formula & space group & system & method & remark & average volume per atom [A^3/atom] & measured \\
\hline
trigonal CrTeCl & P3m1 & - & r2SCAN+rVV10 & - & 24.5 & - \\
Zr4SiC3 & P63/mmc & - & DFT-r2SCAN & - & 14.7 & - \\
As2S2.25O0.75 & P2_1/c & chemically disordered alloy & r2SCAN+rVV10 & The cell didn't keep the structure that is given, since its atoms lie 0.36 Å (rms) from their sites, so its values are those of a distorted form & 24.0 & - \\
Ta1.25V3.75Ge3 & I4/mcm & chemically disordered alloy & DFT-r2SCAN & - & 14.6 & - \\
trigonal Ru2SrO6 & P-31m & - & DFT-r2SCAN & - & 13.8 & - \\
Ag3Sn0.75Sb0.25 & Pmmn & chemically disordered alloy & DFT-r2SCAN & - & 19.0 & - \\
Gd3Bi0.5Sb0.5O3 & C2/m & random alloy & DFT-r2SCAN & - & 19.5 & - \\
orthorhombic Pt5Ni & Cmmm & - & DFT-r2SCAN & - & 14.7 & - \\
Lu0.5Bi0.5VO4 & I41/a & random alloy & DFT-r2SCAN & - & 12.0 & - \\
La2Ni4GaSb3 & P-4m2 & - & DFT-r2SCAN & - & 19.4 & - \\
tetragonal ZrDyLi2F8 & I-4 & - & DFT-r2SCAN & - & 11.6 & - \\
PtxPd1−xGe (x = 0.75) & Pnma & chemically disordered alloy & DFT-r2SCAN & - & 16.4 & - \\
SnSe1−xTex (x = 0.9) & Pnma & chemically disordered alloy & r2SCAN+rVV10 & - & 31.8 & - \\
tetragonal AlIn2F5 & I4mm & - & r2SCAN+rVV10 & - & 18.6 & - \\
monoclinic Nb4PdCo2Se12 & C2/m & - & r2SCAN+rVV10 & - & 21.3 & - \\
PbxCr1−xS (x = 0.938) & Fm-3m & chemically disordered alloy & r2SCAN+rVV10 & - & 25.7 & - \\
cubic Fe3Ge & Pm-3m & - & DFT-r2SCAN & - & 12.3 & Fe3Ge (P63/mmc): volume 12.21 Å³/atom (diffraction) \\
monoclinic In2Ag4Ca3 & C2/m & - & DFT-r2SCAN & - & 24.5 & - \\
Ba4Nb1.75Ta0.25O9 & P6_3/m & chemically disordered alloy & DFT-r2SCAN & - & 17.7 & - \\
orthorhombic SrV2O6 (strontium metavanadate) & Pnma & - & DFT-r2SCAN & - & 12.5 & volume 12.49 Å³/atom (diffraction) \\
LaAuGe1−xSnx (x = 0.25) & P6_3mc & chemically disordered alloy & DFT-r2SCAN & - & 24.6 & - \\
trigonal In3SeF7 & P3m1 & - & r2SCAN+rVV10 & - & 20.7 & - \\
orthorhombic AsPO4 & Pnma & - & r2SCAN+rVV10 & - & 12.4 & volume 12.71 Å³/atom (diffraction) \\
monoclinic SrTiO3 (strontium titanate) & P2_1/m & - & DFT-r2SCAN & - & 16.3 & SrTiO3 (Pm-3m): volume 11.91 Å³/atom (diffraction) \\